Calculated properties

1. SiO2 (P6222), +1.2% uniaxial strain along [0001]: DFT-PBEsol atomic volume 13.8 Å³/atom; vs experiment: unstrained SiO2 (P6222): volume = 13.23 Å³/atom (diffraction)
2. Bi4S3Te3 (Cm): PET-OMat-S+D3(BJ) (machine-learned potential) atomic volume 29.3 Å³/atom
3. antiperovskite Co4N, +1.5% (001) biaxial strain: AM05 atomic volume 10.0 Å³/atom
4. hexagonal MoCoAs2 (P63/mmc): MACE-MPA-0 (machine-learned potential) atomic volume 15.1 Å³/atom
5. SrCoPdO6 (P-31m), -2% uniaxial strain along [0001]: PET-OMat-S (machine-learned potential) atomic volume 13.2 Å³/atom
6. monoclinic Cr2Br7Cl (Cm): r2SCAN+rVV10 atomic volume 27.5 Å³/atom
7. tetragonal Zn6NbTa (P4/mmm): SevenNet-l3i5 (machine-learned potential) atomic volume 15.3 Å³/atom
8. NaAlSe2 (P-3m1): DFT (LDA) atomic volume 20.1 Å³/atom; vs experiment: NaAlSe2 (C2/c): volume = 24.88 Å³/atom (diffraction)